We ran SevenNet-0 (machine-learned potential) on SiGe [P63/mmc, no. 194] (remark: doubtful: it relaxed to a cell whose proportions differ from the given one's by over 8%) and found that its volume is 17.9 Å³ per atom.
When gallium aluminum nitride (GaAl2N3) [P3m1, no. 156] is calculated with DFT (PBEsol), the density is 4.255 g/cm³, the mean distance to the nearest neighbour is 1.901 Å, the lattice constant a is 3.124 Å, the lattice constant c is 7.650 Å and the mean distance from the Ga site to its 4 nearest neighbours is 1.936 Å.
We ran MACE-MPA-0 (machine-learned potential) on indium gallium oxide (In3GaO6) [R-3, no. 148] (R-3 ordered phase, 12% dissimilar pairs) and found that its volume is 12.4 Å³ per atom.
We ran DFT (PBE) on a sheet of GeSe (+3% biaxial strain in its plane) and found that its electron effective mass is 0.26 electron masses.
We ran DFT (PBE) on Ti3Nb2C2N3 [R3m, no. 160] (biaxial ε_∥ = +2.25%, (0001) plane) and found that its volume is 10.6 Å³ per atom.
When B2 rubidium iodide (biaxial ε_∥ = -1%, (001) plane) is calculated with PET-MAD-S 1.6+D3(BJ) (machine-learned potential) (remark: without LO-TO splitting), the highest zone-center phonon is 73 cm⁻¹. In the lab, RbI (Fm-3m) shows a highest zone-centre phonon of 76 cm⁻¹ (film, far-infrared transmission).
We ran PBE+D3(BJ) on VZrS2Se2 [P3m1, no. 156] (in the unit cell of HfZrS2Se2) and found that its mean distance to the nearest neighbour is 2.540 Å and its mean distance from the V site to its 6 nearest neighbours is 2.510 Å.
When hafnium molybdenum vanadium oxide (HfMoV2O8) [P2, no. 3] is calculated with DFT (PBEsol), the density is 5.859 g/cm³, the mean distance to the nearest neighbour is 1.938 Å, the lattice constant a is 5.430 Å, the lattice constant b is 5.430 Å, the lattice constant c is 5.547 Å and the β of the conventional cell is 119.1 °.